Computed values

With PBE, we obtain for tetragonal ordered ZrGe0.5Si0.5O4 (I-4) ((100) in-plane biaxial strain of -1%) a cell volume per atom of 10 Å³/atom.
With PBEsol, we obtain for Na3TaNb2O9 (Amm2) a formation enthalpy of -2.6 eV per atom.
With GW (G₀W₀@LDA), we obtain for orthorhombic MgH2 (Imma) (relaxed from C2/m) a calculated minimum direct band gap of 5.191 eV.
Calculations on rhombohedral ordered KTa0.5Nb0.5O3 (R3m) with AM05 yield a calculated minimum direct band gap of 1.998 eV.
With SevenNet-0 (machine-learned potential), we obtain for tetragonal CsAg2In2As3 (P-4m2) ((001)-plane biaxial strain: +1.5%, cell clamped out of plane) an energy relative to the unstrained structure of 1.863 meV atom⁻¹ and a ⟨σ∥⟩ (tension positive) of 0.683 GPa.
Calculations on cubic PbZrO3 with PBE yield a cell volume per atom of 15 Å³/atom. When PbZrO3 (Pbam) is measured, the volume is 14.25 Å³/atom (300 K, diffraction).
With PET-MAD-S 1.6 (machine-learned potential), we obtain for tetragonal Al3As2Sb (I-4m2) (lattice parameters set to Ga3As2Sb values) a G_VRH of 35.26 GPa, a Hill Young's modulus EH of 89.28 GPa, a single-crystal elastic constant C11 of 116.0 GPa, a single-crystal elastic constant C12 of 26.63 GPa, a single-crystal elastic constant C13 of 48.23 GPa and a single-crystal elastic constant C33 of 94.62 GPa.
Calculations on rhombohedral ordered Cd0.5Zn0.5S (R3m) with PBEsol yield a lattice parameter a of 3.941 angstrom, a lattice parameter c of 19.56 angstrom, a calculated density of 4.581 g/cm3, a ⟨dNN⟩ of 2.371 angstrom, a min. S–1NN distance of 2.310 angstrom and a maximum distance from S to its first-shell neighbors of 2.513 angstrom.
With PBE+D4, we obtain for chalcopyrite AgInSe2 a cell volume per atom of 28 Å³/atom. In experiments on it, the volume is 27.27 Å³/atom (diffraction).
Calculations on hcp Er with PBEsol (remark: not the ground state) yield a cell volume per atom of 31 Å³/atom. Measurements on it find a volume of 30.50 Å³/atom (43 K, diffraction).
Calculations on trigonal Sc2AlN3 (P-3m1) (+3% [1-100] uniaxial strain) with MACE-MPA-0 (machine-learned potential) yield a cell volume per atom of 11 Å³/atom.
Calculations on rhombohedral CuTiO2 (R3m) with SevenNet-0 (machine-learned potential) (remark: doubtful: it relaxed to a cell whose proportions differ from the given one's by over 8%) yield a lowest zone-center optical phonon frequency (negative if imaginary) of -75.24 cm^-1.
With PBE+D3(BJ), we obtain for NbW3S2Se6 (Cm) (-0.8% biaxial strain in the (001) plane) (remark: doubtful: the average over energy may be far from the value at the Fermi level itself, and can even change the other way) a N(E) within ~0.4 eV of EF of 0.270 states/eV per atom.
With PBEsol, we obtain for monoclinic Sn6SSe2Te3 (C2/m) a calculated density of 6.322 g/cm3, a ⟨dNN⟩ of 2.976 angstrom, a lattice parameter a of 7.464 angstrom, a unit-cell parameter b of 12.93 angstrom, a lattice parameter c of 7.426 angstrom and a conventional unit cell angle β of 109.6 °.
Calculations on cubic SrSnO3 (Pm-3m) (under 20 GPa) with PBEsol yield a lowest zone-center optical phonon frequency (negative if imaginary) of 119.0 cm^-1, a one-third of the trace of the high-frequency dielectric tensor of 3.998, a direction-averaged n(0) of 2.000 and an extraordinary minus ordinary refractive index of 0.000.
Calculations on Ti3Cr2N5 (C2/m) (+0.8% biaxial strain in the (010) plane) with PBEsol yield a cell volume per atom of 9 Å³/atom.
Calculations on cubic SnTe2 (Fd-3m) with PBEsol yield a N(E) within ~0.4 eV of EF of 0.637 states/eV per atom.
With PBEsol, we obtain for hexagonal TiMoN2 (P-6m2) (+1.2% [1-100] uniaxial strain) a N(E) within ~0.2 eV of EF of 0.612 states/eV per atom and an avg. Fermi velocity vF of 2.609 10⁵ m/s.
Calculations on tetragonal ordered Hf0.5Zr0.5O2 (P-4m2) with PBEsol yield a calculated minimum direct band gap of 4.266 eV.
With rev-vdW-DF2, we obtain for trigonal ordered Ta0.5Nb0.5Al5 (P312) ((0001) in-plane biaxial strain of +2.25%) a cell volume per atom of 17 Å³/atom.
Calculations on fcc Cu ((001) in-plane biaxial strain of +1%) with revPBE yield an avg. Fermi velocity vF of 10.99 10⁵ m/s.
With PBE, we obtain for tetragonal ordered Cu2Sb0.5As0.5 (P4mm) ((001) in-plane biaxial strain of +1.5%) (remark: doubtful) a ⟨σ∥⟩ (tension positive) of 1.865 GPa.
With r²SCAN, we obtain for cubic AlSb ((001) in-plane biaxial strain of -3.6%) a cell volume per atom of 28 Å³/atom. Experimentally, unstrained AlSb (F-43m) has a volume of 28.86 Å³/atom (diffraction).
With GW (G₀W₀@LDA), we obtain for cubic HfO2 (Fm-3m) a calculated VBM–CBM gap of 5.6 eV. In the lab, HfO2 (phase not stated) shows a band gap of 5.8 eV (approximate).